GeC2O6 (C222) by PBE -> volume 10.7 Å³ per atom
Sr2LaBiO6 (P4/mmm) by PBEsol -> volume 16.9 Å³ per atom
CoPt2Cu (Pmmm) by PBE -> volume 13.7 Å³ per atom
Al4Se3S (P3m1) by PBE+D3(BJ) -> volume 23.7 Å³ per atom
HfGeO4 (Pmn21) by PBE -> volume 11.2 Å³ per atom [experiment: HfGeO4 (I41/a): volume = 10.34 Å³/atom (diffraction)]
As2FeAlO6 (R3m) by PBEsol -> volume 12.1 Å³ per atom
GaAlO3 (R3c), uniaxial strain ∥ [0001]: -1.5% by SevenNet-l3i5 (machine-learned potential) -> volume 9.3 Å³ per atom
MgCr2O4 (magnesium chromite) (I41/amd) by PET-OMat-S+D3(BJ) (machine-learned potential) (remark: doubtful) -> volume 10.7 Å³ per atom [experiment: volume = 10.31 Å³/atom (diffraction)]
Mg2ZnSTe2 (P3m1) by MACE-MPA-0 (machine-learned potential) -> volume 29.8 Å³ per atom
Mg2HgSeTe2 (I-4m2) by PBEsol -> volume 31.2 Å³ per atom
quartz-type gallium(III) arsenate, +2% biaxial strain parallel to (0001) by PBE -> volume 15.1 Å³ per atom [experiment: unstrained GaAsO4 (P3121): volume = 13.61 Å³/atom (173 K, diffraction)]
chalcopyrite beryllium silicon nitride, uniaxial strain ∥ [001]: +2.4% by PBE -> volume 8.6 Å³ per atom [experiment: unstrained BeSiN2 (Pna21): volume = 8.36 Å³/atom (diffraction)]
sinoite (disilicon dinitride oxide), -2.4% biaxial strain parallel to (010) by PBEsol -> volume 11.5 Å³ per atom [experiment: unstrained Si2N2O (Cmc21): volume = 11.82 Å³/atom (diffraction)]
MgCd2Zn3O6 (Cm), +1.2% biaxial strain parallel to (100) by MACE-MPA-0+D3(BJ) (machine-learned potential) -> volume 13.5 Å³ per atom
YIn2GaO6 (R3), uniaxial strain ∥ [1-100]: +1% by PET-OMat-S+D3(BJ) (machine-learned potential) -> volume 12.5 Å³ per atom
wurtzite beryllium monoxide, uniaxial strain ∥ [0001]: +1.5% by SevenNet-l3i5 (machine-learned potential) -> volume 7.1 Å³ per atom [experiment: unstrained BeO (P63mc): volume = 6.90 Å³/atom (diffraction)]
TiSnS3Se (P3m1) by PBE+D3(BJ) -> volume 20.4 Å³ per atom
SrAl2NbO6 (R32) by SevenNet-0 (machine-learned potential) -> volume 10.5 Å³ per atom
InAlPAs (Pmm2) by revPBE+D3(BJ) -> volume 23.7 Å³ per atom
NbW3Si8 (Immm) by r2SCAN -> volume 13.7 Å³ per atom
Al4TeSeS2 (P3m1) by PET-OMAD-S+D3(BJ) (machine-learned potential) -> volume 23.2 Å³ per atom
L21 Cu2CoSn by MACE-MPA-0 (machine-learned potential) -> volume 14.0 Å³ per atom
Cu2BiSb (P-6m2), -1% biaxial strain in the (0001) plane by BLYP -> volume 22.5 Å³ per atom
rock-salt indium monophosphide (Fm-3m) by PBE -> volume 21.2 Å³ per atom [experiment: InP (F-43m): volume = 25.41 Å³/atom (diffraction)]
MgBi (P-6m2), -1% biaxial strain parallel to (0001) by PBEsol -> volume 26.5 Å³ per atom
AuGaF4 (Cmmm) by PET-MAD-S 1.6+D3(BJ) (machine-learned potential) -> volume 14.4 Å³ per atom
TiSiO4 (titanium orthosilicate) (P-6m2), uniaxial strain ∥ [1-100]: +1% by PET-OMAD-S (machine-learned potential) -> volume 20.6 Å³ per atom
Ti2MoN3 (P-3m1) by PET-OMat-S (machine-learned potential) -> volume 9.7 Å³ per atom
C15 HfW2 (Fd-3m) by PBE -> volume 18.4 Å³ per atom [experiment: volume = 18.23 Å³/atom (diffraction)]
CsFeSe2 (Immm), spins antiparallel between neighbouring (100) planes by PBE -> volume 33.5 Å³ per atom
Ga5AlNSb5 (Cm) by PBE -> volume 26.5 Å³ per atom
WMoCo3Ru3 (P-6m2), under 20 GPa by PET-OMAD-S (machine-learned potential) -> volume 11.9 Å³ per atom